Computed values

formula & space group & case & method & remark & result & measured \\
\hline
AgScSe$_2$ & I4$_1$/amd, tetragonal & +1% strain applied along the [110] axis & PBE & - & V/N 22.7 Å³/atom & - \\
lithium iron nitride (Li$_3$FeN$_2$) & Ibam, orthorhombic & - & RPBE & - & density of states within about 0.4 eV of the Fermi energy 0.351 states/eV per atom; spin polarization near E$_F$ -40.13 %; maximum spin magnetic moment on a single atom 0.830 μB & - \\
zincblende aluminum arsenide & - & - & LDA & without LO-TO splitting & ω$_{max}$(Γ) 360 cm-1 & highest zone-centre phonon = 363 cm⁻¹ (zinc blende, Raman) \\
cubic double perovskite Ba$_2$CdOsO$_6$ & - & external pressure of 3 GPa & PBEsol & - & V/N 13.9 Å³/atom & - \\
Ge3Si3N8 & Pm & +0.75% uniaxial strain along [100] & HSE06@PBE & - & calculated minimum direct band gap 4.881 eV & - \\
WMo2ReS8 & P3m1 & +2% isotropic strain within the (0001) plane & optB88-vdW & doubtful & spin polarization near E$_F$ 16.00 % & - \\
ScIn3O6 & R3 & - & SevenNet-l3i5 (machine-learned potential) & - & V/N 12.9 Å³/atom & - \\
Sr$_3$HfSnO$_7$ & I4mm, tetragonal & - & PBEsol & - & ΔH$_f$ -2.90 eV per atom & - \\
HfZrN2 & C2 & - & PBEsol & - & V/N 11.6 Å³/atom & - \\
Ti$_3$VO$_8$ & Immm, orthorhombic & - & PBE & - & net magnetization 0.08 Bohr magnetons per atom & - \\
Cd$_2$Sn$_2$STe$_3$ & Pmmm, orthorhombic & - & PET-MAD-S 1.6 (machine-learned potential) & - & lowest zone-center optical phonon frequency (negative if imaginary) -72.78 cm-1 & - \\
Zr$_3$V$_2$S$_2$Se$_8$ & P3m1, trigonal & - & optB88-vdW & - & net magnetization 0.14 Bohr magnetons per atom & - \\
Pb$_2$TiSnO$_6$ & P4mm, tetragonal & - & LDA & - & electron band mass 0.74 m_e & - \\
ScBN$_2$ & R3m, rhombohedral & with the lattice vectors of AlBN$_2$ & PBE & without LO-TO splitting & ω$_{max}$(Γ) 1221 cm-1 & - \\
MgAg$_2$In & Fm$\bar{3}$m, cubic & with the lattice vectors of MgAg$_2$Cd & r2SCAN & - & density of states within about 0.2 eV of the Fermi energy 0.192 states/eV per atom; avg. Fermi velocity v$_F$ 14.99 10⁵ m/s & - \\
B1 lutetium monoselenide & - & - & PBE & - & DOS at E$_F$ 0.477 states/eV per atom; avg. Fermi velocity v$_F$ 8.693 10⁵ m/s & - \\
CSi$_7$ & R3m, rhombohedral & - & PBE & - & density of states within about 0.2 eV of the Fermi energy 0.063 states/eV per atom & - \\
TaNbC2 & R-3m & +3.6% biaxial strain in the (0001) plane & r2SCAN & - & calculated VBM–CBM gap 0.00 eV & - \\
Mg$_2$TiSnO$_6$ & R3, rhombohedral & biaxially strained by -3.6% in the (10$\bar{1}$0) plane, cell otherwise fixed & LDA+U & - & calculated VBM–CBM gap 3.41 eV & - \\
B2 NiMn & Pm-3m & - & MEAM (force field) & - & V/N 11.7 Å³/atom & volume = 13.23 Å³/atom (diffraction) \\
ordered Ge$_{0.5}$Si$_{0.5}$O$_2$ & Cmmm, orthorhombic & -1.5% (001) biaxial strain & PBEsol & - & longest Si–X distance (X = first-shell neighbor) 1.803 Å; out-of-plane strain ε$_⊥$ for the (001) orientation 0.915 % & - \\
Zn4TeSe3 & P-43m & - & PET-OMAD-S (machine-learned potential) & - & V/N 23.7 Å³/atom & - \\
K$_2$Ni$_6$O$_7$ & P4$_2$/mnm, tetragonal & - & PBE+U & - & maximum spin magnetic moment on a single atom 1.780 μB & - \\
Ga$_2$S$_2$Te & I4$_1$md, tetragonal & - & PBE & - & calculated VBM–CBM gap 2.00 eV & - \\
yttrium scandate (YScO$_3$) & R$\bar{3}$c, rhombohedral & - & r2SCAN & - & ΔH$_f$ -3.77 eV per atom & - \\
NaFeSe$_2$ & C222$_1$, orthorhombic & - & HSEsol & - & calculated VBM–CBM gap 1.78 eV & - \\
ordered Ge$_{0.125}$Si$_{0.875}$ & Pm, monoclinic & - & PET-OMat-S (machine-learned potential) & - & lowest zone-center optical phonon frequency (negative if imaginary) 89.21 cm-1 & - \\
Li$_2$FeTe$_2$ & P$\bar{4}$m2, tetragonal & -0.5% (001) biaxial strain & PBE & not the ground state & net magnetization 0.80 Bohr magnetons per atom & - \\
Ga$_4$S$_2$SeTe & - & 2D slab & PBE & doubtful & E$_{vac}$ − E$_{VBM}$ 5.38 eV & - \\
Mg2Cd2SSeTe2 & Pmm2 & -0.5% biaxial strain in the (001) plane & HSE06@PBE & - & calculated minimum direct band gap 1.857 eV & - \\
omega-phase titanium & - & - & PBEsol & - & elastic constant C$_{13}$ 57.84 GPa; elastic constant C$_{33}$ 261.0 GPa; elastic constant C$_{44}$ 56.23 GPa; ν$_{VRH}$ 0.272; speed of sound (longitudinal, polycrystalline) 6.508 km/s; v$_t$ (polycrystal) 3.643 km/s & C13 = 60.8 GPa (300 K, measured polycrystal stiffness), C33 = 228.4 GPa (300 K, measured polycrystal stiffness), C44 = 70.5 GPa (300 K, measured polycrystal stiffness); Ti (P63/mmc): Poisson's ratio = 0.32 (298 K), longitudinal speed of sound = 6.07 km/s (polycrystal, 295 K), transverse speed of sound = 3.125 km/s (polycrystal, 295 K) \\
Ag$_2$CaO$_2$ & C2/c, monoclinic & - & MACE-MPA-0 (machine-learned potential) & - & lowest zone-center optical phonon frequency (negative if imaginary) 40.14 cm-1 & - \\